[HSE06] Sr7CoTi6Ir2O24 [P1]: high-frequency dielectric constant = 5.66
[r²SCAN] sulvanite-type Cu3VTe4 [P-43m]: high-frequency dielectric constant = 10.67
[HSE06, on the structure from r²SCAN+U] murdochite-type Ni6MnO8 [Fm-3m]: high-frequency dielectric constant = 5.00
[r²SCAN] arsenic dioxide (AsO2) [Pnma]: high-frequency dielectric constant = 3.51
[r²SCAN] K2NiF4-type dibarium stannate: high-frequency dielectric constant = 3.99, lowest zone-center optical phonon frequency = 90 cm^-1, top of the phonon spectrum at Γ with the LO–TO correction applied = 662 cm^-1
[r²SCAN] ZrSnO4 [Cmmm]: high-frequency dielectric constant = 4.32, lowest zone-center optical phonon frequency = 125 cm^-1, top of the phonon spectrum at Γ with the LO–TO correction applied = 764 cm^-1, average polar-mode frequency ⟨ω⟩ = 266 cm^-1
[r²SCAN] Ca5Ga6O14 [Cmc21]: high-frequency dielectric constant = 3.23, lowest zone-center optical phonon frequency = 59 cm^-1, top of the phonon spectrum at Γ with the LO–TO correction applied = 801 cm^-1
[r²SCAN] SrAu2O4 [I41/a]: high-frequency dielectric constant = 5.84, lowest zone-center optical phonon frequency = 104 cm^-1, top of the phonon spectrum at Γ with the LO–TO correction applied = 674 cm^-1
[r²SCAN] MgSiO3 [C2/c]: high-frequency dielectric constant = 2.62, lowest zone-center optical phonon frequency = -106 cm^-1, top of the phonon spectrum at Γ with the LO–TO correction applied = 1183 cm^-1 [experiment: MgSiO3 (Pbca): electronic permittivity = 2.66 (along c, 60 K, polarised infrared reflectance)]
[r²SCAN] In6MoO12 [R-3]: high-frequency dielectric constant = 5.19, lowest zone-center optical phonon frequency = 68 cm^-1, top of the phonon spectrum at Γ with the LO–TO correction applied = 783 cm^-1
[PBEsol+U, on the structure from r²SCAN] Ba2CrNbO6 [P63/mmc]: high-frequency dielectric constant = 5.82
[r²SCAN] Y3BiO6 [R-3]: high-frequency dielectric constant = 4.35, lowest zone-center optical phonon frequency = 39 cm^-1, top of the phonon spectrum at Γ with the LO–TO correction applied = 595 cm^-1
[r²SCAN] GaSiO3 [P-31m]: high-frequency dielectric constant = 3.30, lowest zone-center optical phonon frequency = 190 cm^-1, top of the phonon spectrum at Γ with the LO–TO correction applied = 942 cm^-1
[r²SCAN] ZnIn2GeO6 [R3]: high-frequency dielectric constant = 4.31, lowest zone-center optical phonon frequency = 110 cm^-1, top of the phonon spectrum at Γ with the LO–TO correction applied = 669 cm^-1
[r²SCAN] Ba2ZnO3 [C2/c]: high-frequency dielectric constant = 4.02, lowest zone-center optical phonon frequency = 54 cm^-1, top of the phonon spectrum at Γ with the LO–TO correction applied = 613 cm^-1
[r²SCAN] Cs3Sr2H7 [I4/mmm]: high-frequency dielectric constant = 2.96, lowest zone-center optical phonon frequency = 32 cm^-1, top of the phonon spectrum at Γ with the LO–TO correction applied = 1133 cm^-1
[r²SCAN] barium zinc oxide (BaZnO2) [Cmcm]: high-frequency dielectric constant = 4.13, lowest zone-center optical phonon frequency = 83 cm^-1, top of the phonon spectrum at Γ with the LO–TO correction applied = 661 cm^-1